compound, space group, case, experiment, method, remark, result
RuPt2Au, P4/mmm, -, -, WC, -, density of states N(E) averaged over approximately EF ± 0.2 eV 1.117 states/eV per atom; average Fermi velocity 3.441 10⁵ m/s
rhombohedral SrNa2GeCl6, #146, -, -, GGA-PBEsol, doubtful, electron effective mass m* 1.77 m0
tetragonal Ga2CdSe4, #111, -, Ga2CdSe4 (I-4): volume 25.28 Å³/atom (diffraction), SevenNet-l3i5 (machine-learned potential), -, atomic volume 27.0 Å³ per atom
PtTe, Cmcm, -, PtTe (P63/mmc): volume 19.93 Å³/atom (diffraction), GGA-PBEsol, -, atomic volume 21.4 Å³ per atom
Sn3CSi6, Cm, -, -, PET-OMAD-S (machine-learned potential), -, Hill shear modulus 40.22 GPa; Hill Young's modulus EH 103.2 GPa; highest Γ-point phonon frequency of the simulation cell 690.4 cm⁻¹; Hill-averaged Poisson ratio 0.283; Vickers hardness (empirical model) 6.073 GPa; longitudinal sound velocity vl (polycrystalline) 5.660 km s⁻¹
trigonal TiHf2GeC4, #156, -, -, rSCAN, doubtful: the cell isn't fully relaxed, atomic volume 14.2 Å³ per atom
NbWTe4, P2/m, -, -, rVV10, -, density of states N(E) averaged over approximately EF ± 0.2 eV 0.598 states/eV per atom; Hill shear modulus 24.35 GPa; Hill Young's modulus EH 59.87 GPa; Hill-averaged Poisson ratio 0.230
trigonal Sn5Si2C, #156, external pressure of 2 GPa, -, r2SCAN+SOC, -, density of states N(E) averaged over approximately EF ± 0.2 eV 0.179 states/eV per atom